{"formula": "trirutile magnesium antimonate", "case": "gap: G0W0, wavelength: 589, thickness: 500", "xc": "G0W0@r²SCAN", "calculated band gap by G0W0 to which the spectrum is moved [eV]": 3.87, "experiment": "optical gap 4.3 eV (powder, optical)"}